Calculated properties

- Bi2S2Se in R-3m, -0.8% uniaxial strain along [1-100]: r²SCAN+D3(BJ) lattice parameter c 28.50 Å, calculated density 6.898 g/cm^3, average nearest-neighbor distance ⟨dNN⟩ 2.792 Å, minimum first-shell distance around S 2.725 Å, longest S–neighbour distance in the first coordination sphere 2.732 Å, average transverse strain 0.268 %
- TaO in R-3m: WC electronic density of states near the Fermi level (within about 0.2 eV) 0.428 states/eV per atom, mean Fermi speed 7.786 10⁵ m/s
- rutile-type ruthenium oxide, -1.5% biaxial strain in the (110) plane: PBEsol volume per atom 10.1 Å3/atom; vs experimental value: unstrained RuO2 (P42/mnm): volume 10.45 Å³/atom (diffraction)
- LaCo2B2 in I4/mmm, -1% biaxial strain in the (001) plane: HSE06 frequency of the lowest Γ-point optical mode (negative values denote imaginary frequencies) 123.2 cm-1
- Be2Si2BiSb3 in C2: r2SCAN calculated density 5.341 g/cm^3, average nearest-neighbor distance ⟨dNN⟩ 2.492 Å, lattice parameter a 13.12 Å, unit-cell edge length b 5.852 Å, lattice parameter c 5.871 Å, cell angle beta (conventional cell) 116.5 degrees
- zircon scandium vanadate, at 6 GPa: HISS (remark: without LO-TO splitting) highest phonon wavenumber at q = 0 (without LO–TO splitting) 1026 cm-1; vs experimental value: ScVO4 (I41/amd) at ambient pressure: highest zone-centre phonon 914.2 cm⁻¹ (powder, Raman)
- ordered In0.5Al0.5As0.5Sb0.5 in Pmm2, at 2 GPa: HSE06 calculated band gap Eg 0.95 eV
- Fr2KYBr6 in Fm-3m: PBEsol bulk elastic modulus 15 GPa
- Zn2Ni3Si in R-3m: mBEEF formation energy -0.30 eV per atom
- Fr2NaGaCl3F3 in Fmm2: PBEsol (remark: doubtful: the cell and its end members may not have kept one structure) excess enthalpy over a mechanical mixture of Fm-3m Fr2NaGaF6 and Fm-3m Fr2NaGaCl6 49.54 meV atom⁻¹
- NaAlSbH in P63mc: LDA (remark: doubtful: it includes the strain energy of another functional's geometry) formation energy -0.31 eV per atom
- IrCu in P4/nmm: LDA θD from elastic constants 386.3 K